First-principles data

C8H12N4 [P-1], +2.4% [001] uniaxial strain by HSE06+D3 → volume 10 Å³ per atom; vs expt.: unstrained C8H12N4 (P-1): volume 9.86 Å³/atom (183 K, diffraction)
Ti6C3N2 [C2/m], (010) plane strained biaxially by -2% by GFN1-xTB (tight binding) → volume 10 Å³ per atom